Within r²SCAN, a Si_{As} center (next to 2 As and 8 V) in V5As3 (C2/c) (site fraction 1/12) (remark: doubtful: the average over energy may be far from the value at the Fermi level itself, and can even change the other way) is found to have a DOS within ~0.4 eV of E_F of 0.707 states/eV per atom.
A neutral V_{In} center (site 5 of 6) in In6NPAs4 (Pm) (24-atom cell, chemical potentials of the pure elements) was studied in r²SCAN, where its ΔE_f equals 3.0 eV.
Pt3Mo (Pmmm) was studied in MACE-MPA-0 (machine-learned potential), where its mean atomic volume equals 15 Å3/atom.
Within r²SCAN, W6Ta(001) (I4/mmm) (thickness t = 11.1 Å) is found to have a calculated band-gap energy of 0.0 eV.
Within r²SCAN, a Sn_{Ge} center in Cs2GeSb2 (C2/c) (site fraction 1/6) is found to have a lattice parameter a of 10.86 angstrom, a lattice constant b of 15.48 angstrom, a cell parameter along the c axis of 7.276 angstrom, an average distance from the impurity site to the 4 nearest atoms of 2.839 angstrom and a change in average atomic volume of 1.252 %.
Ga3CuEu(100) (I4mm) (thickness t = 6.3 Å) was studied in HISS (remark: not the ground state), where its calculated band-gap energy equals 0.0 eV.
SnCa2S4(100) (Pbam) (thickness t = 14.1 Å) was studied in HSE, where its CBM depth below vacuum equals 4.6 eV.
An Y_{Sn} center in 4H-stannic sulfide (site fraction 1/8) was studied in r2SCAN+rVV10, where its ΔE_sub equals -2.5 eV.
A Zr_{Ta} center in β-TaNO (P21/c) (site fraction 1/8) was studied in GGA-PBEsol, where its calculated largest spacing between adjacent energy levels near the Fermi level equals 1.918 eV and its calculated energy gap between occupied and unoccupied states equals 0.000 eV. When undoped TaNO (P21/c) is measured, the band gap is 2.5 eV (approximate value).
Within GGA-PBEsol, a neutral C vacancy (next to 6 W) in Ti2W2C3 (R3m) (28-atom cell) (remark: doubtful: the average over energy may be far from the value at the Fermi level itself, and can even change the other way) is found to have a DOS within ~0.4 eV of E_F of 0.392 states/eV per atom.
Within GGA-PBEsol, the (110) surface of AuBi (Fm-3m) (10.3 Å film) is found to have a work function φ of 4.5 eV.
A Zn_{Ta} center (site 1 of 2) in triclinic bismuth orthotantalate (site fraction 1/4) was studied in DD-PBE0, where its calculated largest spacing between adjacent energy levels near the Fermi level equals 1.886 eV, its calculated energy gap between occupied and unoccupied states equals 1.219 eV, its total spin moment m_s of the cell equals 1 Bohr magnetons and its highest spin moment of any atom equals 0.175 Bohr magnetons. When undoped BiTaO4 (P-1) is measured, the band gap is 2.77 eV (powder, UV-visible diffuse reflectance).
Within HSE, a neutral Al_{In} center (13-fold site) in AlIn2 (Fddd) (calculated in a cell of 36 atoms) is found to have a DOS within ~0.4 eV of E_F of 0.399 states/eV per atom.
An Ag_{Mg} center (site 3 of 3) in Sn3Mg4Ba2Ge (C222) (site fraction 1/12) was studied in HSE, where its ΔE_sub equals 0.4 eV.
In8ZnAg3 (Pm-3m) was studied in r2SCAN+D4, where its calculated band-gap energy equals 0.0 eV.
Within GGA-PBEsol, CrWCN (P3m1) is found to have a lattice parameter a of 2.801 angstrom, a cell parameter along the c axis of 5.385 angstrom, a density ρ of 11.89 g/cm³, a mean nearest-neighbor separation of 2.080 angstrom and a minimum nearest-neighbour distance of 2.051 angstrom.
A neutral V_{Te} center in Pt3S4Te2 (C2/m) (27-atom cell, chemical potentials of the pure elements) was studied in rVV10, where its ΔE_f equals 1.6 eV.
Hg2Cd2MgSe5(100) (I-4m2) (thickness t = 4.3 Å) was studied in MACE-MPA-0 (machine-learned potential), where its specific surface energy equals 0.2 J/m^2.
Within r2SCAN+rVV10, InCo2Hf2(100) (P4/mbm) (thickness t = 10.6 Å) is found to have a DOS within ~0.2 eV of E_F of 0.632 states/eV per atom.
Pt4In (I4/m) was studied in r²SCAN, where its mean atomic volume equals 16 Å3/atom.
Within r2SCAN+D3(BJ), a sheet of InLuI6 (C2) (1L) (remark: doubtful) is found to have an average electron effective mass of 1.19 m0.
HfZrNiGeSi (Cm) was studied in BEEF-vdW (remark: doubtful: it includes the strain energy of another functional's geometry), where its formation enthalpy equals -0.8 eV per atom.
Within GGA-PBEsol, NiRhMo2(100) (I4/mmm) (thickness t = 3.7 Å) is found to have a work function φ of 4.5 eV.
ZrCa2O4(100) (Pbam) (thickness t = 14.2 Å) was studied in r2SCAN+D3(BJ)-ATM, where its CBM depth below vacuum equals 2.9 eV.